Computed values

HfSSe (P3m1), P = 0.5 GPa by r2SCAN+D3(BJ) -> change in volume -1.618 %
LuRuZn2 (I4/mmm) by rev-vdW-DF2 -> density of states within about 0.2 eV of the Fermi level 0.384 states/eV per atom, mean Fermi velocity 5.995 10⁵ m/s
ordered Mg0.2Zn0.8Te (I-4m2) by PBEsol -> elastic constant C13 37.89 GPa, elastic constant C33 66.41 GPa, elastic constant C44 25.42 GPa, Poisson's ratio (Hill average) 0.312, longitudinal speed of sound in a polycrystal 3.736 km/s, transverse speed of sound in a polycrystal 1.954 km/s
Li3TaO4 (lithium orthotantalate) (C2/m) by PBEsol -> volume 9.3 Å³/atom; vs experimental value: Li3TaO4 (C2/c): volume 9.39 Å³/atom (diffraction)
Ta2YLaO8 (C2) by MACE-MPA-0 (machine-learned potential) -> shear modulus (Hill average) 61.20 GPa, Young's modulus (Hill average) 160.0 GPa, Poisson's ratio (Hill average) 0.307, longitudinal speed of sound in a polycrystal 5.433 km/s, transverse speed of sound in a polycrystal 2.868 km/s, elastic Debye temperature 402.4 K
AuNiPdTi (I-4m2) by revTPSS (remark: doubtful: it includes the strain energy of another functional's geometry) -> energy of formation -0.47 eV/atom
ordered AgI0.75Cl0.25 (Pm-3m) by r²SCAN -> energy of formation -0.43 eV/atom
VNb7 (I4/mmm) by PET-MAD-S 1.6 (machine-learned potential) (remark: without LO-TO splitting) -> top optical phonon 205 cm-1
AlAu3 (P63/mmc) by AM05 -> density of states within about 0.2 eV of the Fermi level 0.313 states/eV per atom
In2NiPd (Fm-3m) by BEEF-vdW -> elastic constant C44 45.00 GPa, Poisson's ratio (Hill average) 0.373, longitudinal speed of sound in a polycrystal 3.856 km/s, transverse speed of sound in a polycrystal 1.737 km/s, elastic Debye temperature 225.3 K
chalcopyrite magnesium silicon phosphide, under uniaxial strain of +1% in the [100] direction by PBEsol (remark: without LO-TO splitting) -> top optical phonon 480 cm-1
Ru3CuAl4 (P4/mmm) by PBEsol -> density of states within about 0.2 eV of the Fermi level 0.356 states/eV per atom, shear modulus (Hill average) 105.3 GPa, Young's modulus (Hill average) 267.7 GPa, elastic constant C11 353.1 GPa, elastic constant C12 91.57 GPa, elastic constant C13 141.7 GPa